Calculated properties

When the trigonal Pd5Ni(10-10) surface (No. 164) (film 4.8 angstroms in thickness) is calculated with WC, the electronic density of states near the Fermi level (within about 0.2 eV) is 1.842 states/eV per atom, the near-E_F spin polarization is -34.31 % and the largest local magnetic moment (spin contribution) is 0.957 μB.
When the (100) surface of GaAlAs2 (C2) (14.2 Å film) is calculated with GGA-PBE, the ionization potential (IP) is 5.12 eV.
When cubic NiAs2 (nickel diarsenide) (No. 225) is calculated with GGA-PBEsol, the formation energy is -0.17 eV per atom.
When monoclinic Mo2Se3Te (No. 8) is calculated with PBE+D3(BJ), the mean atomic volume is 20.8 Å3/atom.
We ran DFT-LDA on an isolated sheet of beta-gallium selenide (No. 194) (3 monolayers) and found that its ionization potential (IP) is 5.46 eV. Experiment gives GaSe (phase not stated) an ionisation energy of 5.4 eV.
We ran r²SCAN on pyrite-type magnesium ditelluride and found that its mean atomic volume is 29.6 Å3/atom. Experiment gives it a volume of 28.89 Å³/atom (diffraction).
We ran GGA-PBE on a neutral V_Mg center in trigonal MgZnO2 (No. 156) (36-atom supercell at +2% (0001) epitaxial strain) and found that its total spin magnetic moment of the cell is 1.997 μB and its largest local magnetic moment (spin contribution) is 0.325 μB.
When a Zr_Ta center in trigonal TaSnSe4 (No. 164) (1 of 4 replaced) is calculated with PBE+D3(BJ), the length of lattice vector a is 3.675 Å, the c-axis lattice parameter is 12.12 Å, the doped-site bond distance d_avg, averaged over the 6 nearest neighbours is 2.700 Å and the relative change in volume per atom is 1.416 %.
We ran GGA-PBEsol on trigonal CSiO4 (No. 150) and found that its hole effective mass (harmonic mean over directions) is 1.730 m₀.
When the orthorhombic Ga2PSb(100) surface (No. 31) (film 8.3 angstroms in thickness) is calculated with MACE-MPA-0 (machine-learned potential), the E_surf is 0.38 J/m².
When a N_O center in trigonal ThHf2O6 (No. 162) (with 5.56% nitrogen) is calculated with r²SCAN, the total spin magnetic moment of the cell is 1 μB and the largest local magnetic moment (spin contribution) is 0.658 μB.
We ran rev-vdW-DF2 on the monoclinic WMoGe2Si2(110) surface (No. 12) (film 12.2 angstroms in thickness) and found that its WF is 5.11 eV.